Simulation summary

Hf2NbSnS8 (P2/m) by HSE06+D3(BJ) => calculated bandgap 0.00 eV
Sr3AlGaAs4 (C2) by PBEsol => V/N 26.4 Å^3/atom
Ga2O3 (P63/mmc), In substituting for Ga (6-fold site), 1 in 16 by HSE06 => calculated largest spacing between adjacent energy levels near the Fermi level 3.808 eV, calculated gap between the highest occupied and lowest unoccupied levels 3.808 eV [expt.: undoped Ga2O3 (C2/m): band gap 4.9 eV (direct)]
Ag2HgSnS3Te (010) (Cm), 8.2 Å film by r2SCAN => electron affinity (EA) 4.45 eV
La2AuSb4 (P-4m2) by MS0 => electronic density of states near the Fermi level (within about 0.4 eV) 0.424 states/eV per atom
Sr5CaZn6 (C2/m), Sr-site Hf (site 3 of 3), 1 in 15 by r2SCAN => cell parameter a 5.377 angstrom, cell parameter along the b axis 16.16 angstrom, length of lattice vector c 7.629 angstrom, mean distance between the dopant and its 14 nearest neighbours 3.271 angstrom, relative variation of the volume per atom -3.074 %
Ba2Cu2Cd2S5 (100) (C2/m), 13.2 Å film by HSE06 => calculated smallest direct gap 2.225 eV [expt.: bulk Ba2Cu2Cd2S5 (C2/m): band gap 2.21 eV (UV-vis diffuse reflectance)]
Ca2ZrO4 (100) (Pbam), 14.2 Å film by r2SCAN => γ_surf 1.52 J/m²